Simulation summary

Calculations on SiSb4S7 [P-3m1] with optB88-vdW yield a heat of formation of -0.4 eV per atom.

With DFT-PBEsol, we obtain for In3AlNSb3 [P3m1] a heat of formation of 0.2 eV per atom.

With mBEEF, we obtain for Fe3Co2Ni7 [C2] ((001)-plane biaxial strain: +2%) a DOS within ~0.4 eV of E_F of 0.539 states/eV per atom, a near-E_F spin polarization of -45.96 % and a max. atomic spin moment m_s of 3.081 μ_B.

With SevenNet-0 (machine-learned potential), we obtain for Cr10FeCo [I4/mmm] a min. optical phonon freq. at Γ (imag. as negative) of -66.16 cm^-1.

With rev-vdW-DF2, we obtain for Nb2MoSe4Te2 [P3m1] an atomic volume of 24 Å³/atom.

When unstrained YNbO4 (C2/c) is measured, the volume is 12.36 Å³/atom (diffraction). With PET-MAD-S 1.6 (machine-learned potential), we obtain for tetragonal yttrium niobate ((001)-plane biaxial strain: -2%) an atomic volume of 12 Å³/atom.

Calculations on rhombohedral KNbO3 [R3m] (-1.5% biaxial strain in the (11-20) plane) with WC yield a calculated bandgap of 1.7 eV.

Calculations on C4H5NO4S [P-1] with HISS yield a calculated minimum vertical band gap of 5.467 eV.

Calculations on MnAl2TiO6 [R3] (+1% biaxial strain in the (0001) plane) with LC-ωPBE (remark: not the ground state) yield a magnetization M of 0.5 μB per atom.

Calculations on Rb2CdGeSe4 [I-4] (I-4 order with 33% unlike pairs) with vdW-DF3-opt1 (remark: doubtful: it includes the strain energy of another functional's geometry) yield a heat of formation of -0.7 eV per atom.

With DFT-PBEsol, we obtain for MnFeGe [Pmmn] a DOS within ~0.2 eV of E_F of 0.599 states/eV per atom, a near-E_F spin polarization of -43.69 %, a max. atomic spin moment m_s of 2.718 μ_B, a magnetocrystalline anisotropy energy (positive for an easy axis) of -0.053 meV per atom, a magnetocrystalline anisotropy energy density (positive for an easy axis) of -0.672 MJ/m³ and an orbital part of the moment on the most strongly magnetic element of 0.028 μ_B.

With r2SCAN+rVV10, we obtain for MgGe2I6 [C2/m] a conduction-band effective mass of 0.48 mₑ.

With MACE-MPA-0 (machine-learned potential), we obtain for SrRh4P3 [P4/mmm] (+1.2% shear, axes [110] and [001]) an E_strained − E_unstrained of 0.136 meV per atom and a shearing stress (τ) of 0.212 GPa.

In experiments on CH6N4O4 (P21/c), the volume is 9.09 Å³/atom (296 K, diffraction). With PBEsol+D3, we obtain for CH6N4O4 [P21/c] an atomic volume of 8 Å³/atom.

Calculations on HfSn4Se10 [P-3m1] with sX-LDA yield a calculated bandgap of 0.8 eV.

Calculations on Mn5Ga [Cmmm] (+1% biaxial strain parallel to (001), zero out-of-plane strain) with MACE-MPA-0 (machine-learned potential) (remark: doubtful: it relaxed to a cell whose proportions differ from the given one's by over 8%) yield an E_strained − E_unstrained of 2.598 meV per atom and an avg. in-plane stress (+ = tension) of 3.418 GPa.